compound; space group; system; method; remark; result; experiment
Li₃TaO₄; C2/m; -; B1WC; -; calculated Eg 4.04 eV; Li3TaO4 (alloy, Fm-3m): band gap = 4.65 eV
SrAs₂O₆; C2/m; -; DFT (r2SCAN); -; average volume per atom 12.8 A^3/atom; -
TlInS; Cmcm; biaxially strained by -2.4% in the (001) plane; DFT (r2SCAN); -; calculated Eg 0.00 eV; -
VWMoRu; F4̄3m; -; DFT (LDA); -; min. optical phonon freq. at Γ (imag. as negative) 135.1 1/cm; -
TaNb2MoP4; Pmm2; -; PET-OMat-S (machine-learned potential); without LO-TO splitting; ω_max(Γ) 397 1/cm; -
KCd₂InTe₄; I4̄2m; -; hybrid DFT (HSE06); -; max. Γ phonon freq. (computed cell) 172.2 1/cm; -
YInV₂O₈; I4̄; -; DFT (PBEsol); -; average volume per atom 11.3 A^3/atom; -
Zr4Te3S; Pm; -; DFT (r2SCAN); -; "density 6.949 g/cm3; nearest-neighbor distance averaged over all atoms 2.782 Å; cell length a 6.868 Å; unit cell dimension b 3.726 Å; lattice constant c 7.283 Å; ∠(a, c) of the conventional cell 91.13 deg"; -
CoInSn₄; P4/mmm; -; PET-OMat-S (machine-learned potential); -; min. optical phonon freq. at Γ (imag. as negative) 12.96 1/cm; -
RhPd; P4/mmm; same cell size and shape as RhNi; vdW-DF2; -; "average DOS within approximately ±0.2 eV of the Fermi level 1.473 states/eV per atom; mean Fermi speed 3.923 10⁵ m/s"; -
Ga₄AlP₂Bi₂Sb; Cm; -; hybrid DFT (HSE06); -; average volume per atom 26.2 A^3/atom; -
YAg₂Ga₂; I4/mmm; -; rev-vdW-DF2; without LO-TO splitting; ω_max(Γ) 248 1/cm; -
LuCuGe; P63mc; -; BEEF-vdW; -; average DOS within approximately ±0.2 eV of the Fermi level 0.155 states/eV per atom; -
Li₂CuGaF₆; C2/m; -; DFT (PBEsol); doubtful: two programs disagree under PBEsol; min. optical phonon freq. at Γ (imag. as negative) 26.30 1/cm; -
gray As; R-3m; -2% uniaxial strain along [11-20]; HSE06+D3(BJ); -; min. optical phonon freq. at Γ (imag. as negative) 186.9 1/cm; -
YIn₄GaN₆; C2/m; -; PET-OMAD-S (machine-learned potential); without LO-TO splitting; ω_max(Γ) 599 1/cm; -